Calculated properties

| Compound | Symmetry | Case | observed | Functional | Remark | Highest zone-center phonon frequency [cm-1] |
|---|---|---|---|---|---|---|
| Ca3Ag3PSb2 | P-6 | - | - | GGA-PBEsol | without LO-TO splitting | 240 |
| GeSb2S4 | I-4m2, No. 119 | - | - | GGA-PBEsol | without LO-TO splitting | 223 |
| SnPbSSe | P4/mmm, No. 123 | -1% uniaxial strain along [110] | - | PET-OMat-S (machine-learned potential) | without LO-TO splitting | 94 |
| PbZn3Se2Te2 | Cm | - | - | MACE-MPA-0 (machine-learned potential) | without LO-TO splitting | 187 |
| K2BiNbO6 | Fm-3m | on the lattice of K2TaNbO6 | - | GGA-PBE | without LO-TO splitting | 864 |
| K2ClBr | R-3m | -1% biaxial strain in the (0001) plane | - | vdW-DF2 | without LO-TO splitting | 154 |
| silicon-I | - | - | highest zone-centre phonon = 520.4 cm⁻¹ (diamond cubic, Raman spectroscopy) | GGA-PBEsol | without LO-TO splitting | 508 |
| VHfSi2 | Pmn2_1, No. 31 | - | - | DFT-LDA | doubtful: differences from other cells or methods may come from unequal k-meshes, smearings or other settings; without LO-TO splitting | 462 |
| CuCo | I4_1/amd, No. 141 | - | - | MACE-MPA-0 (machine-learned potential) | without LO-TO splitting | 230 |
| L12 AlFe3 | Pm-3m | - | - | EAM (force field) | without LO-TO splitting | 281 |
| Ti2ZrSr3O9 | P4/mmm, No. 123 | - | - | GGA-PBEsol | without LO-TO splitting | 783 |
| WMoS4 | - | sheet | - | GGA-PBEsol | without LO-TO splitting | 460 |
| MoLiS2 | R-3m, No. 166 | - | - | PET-OMAD-S (machine-learned potential) | without LO-TO splitting | 355 |
| AlGa2LuO6 | R3, No. 146 | - | - | MACE-MPA-0 (machine-learned potential) | without LO-TO splitting | 663 |
| thallium arsenic selenide (Tl3AsSe3) | R3m, No. 160 | - | - | r²SCAN | without LO-TO splitting | 243 |
| copper(I) sulfide (Cu2S) | P4_32_12, No. 96 | -1% uniaxial strain along [110] | - | PET-OMat-S (machine-learned potential) | without LO-TO splitting | 312 |
| WPCl | - | sheet, +1% biaxial strain in its plane | - | PET-OMAD-S (machine-learned potential) | without LO-TO splitting | 382 |
| Li3OCl | Pm-3m | - | - | DFT-LDA | without LO-TO splitting | 603 |
| Ga2AlP3 | P3m1 | +2% biaxial strain in the (0001) plane | - | GFN1-xTB (tight binding) | without LO-TO splitting | 377 |
| PbMgS2 | R3m | - | - | rev-vdW-DF2 | without LO-TO splitting | 330 |
| AlBN2 | R3m, No. 160 | -1% biaxial strain in the (0001) plane | - | SevenNet-l3i5 (machine-learned potential) | without LO-TO splitting | 952 |
| ZrGeO4 | Cmmm | - | ZrGeO4 (I41/a): highest zone-centre phonon = 802 cm⁻¹ (powder, Raman spectroscopy) | GGA-PBEsol | without LO-TO splitting | 766 |
| NbP | P-6m2 | -1.5% biaxial strain in the (10-10) plane | unstrained NbP (I41md): highest zone-centre phonon = 391 cm⁻¹ (single crystal, Raman at room temperature) | r²SCAN | without LO-TO splitting | 380 |
| LiNaTa2O6 | P4/mmm | - | - | SevenNet-l3i5+D3(BJ) (machine-learned potential) | without LO-TO splitting | 905 |
| NiRuSi | F-43m, No. 216 | - | - | GGA-PBEsol | without LO-TO splitting | 294 |
| magnesium silicon arsenide (MgSiAs2) | R-3m, No. 166 | +3% biaxial strain in the (0001) plane | - | MACE-MPA-0 (machine-learned potential) | without LO-TO splitting | 277 |
| SnO | - | sheet | - | PBE+D3 | without LO-TO splitting | 546 |
| CoRu | Pm-3m | - | - | MACE-MPA-0 (machine-learned potential) | without LO-TO splitting | 178 |
| Co2Mn | P-3m1, No. 164 | at 7.5 GPa | - | DFT-LDA | without LO-TO splitting | 338 |
| GaInAs2 | P3m1, No. 156 | -1.5% biaxial strain in the (0001) plane | - | GGA-PBEsol | without LO-TO splitting | 252 |
| Mo2W2S5Se3 | P3m1, No. 156 | +1.2% biaxial strain in the (0001) plane | - | GFN1-xTB (tight binding) | doubtful: it relaxed to a cell whose proportions differ from the given one's by over 8%; without LO-TO splitting | 431 |
| anatase-type zirconia | - | - | ZrO2 (monoclinic, P21/c): highest zone-centre phonon = 753 cm⁻¹ (powder, Raman spectroscopy) | r²SCAN | without LO-TO splitting | 617 |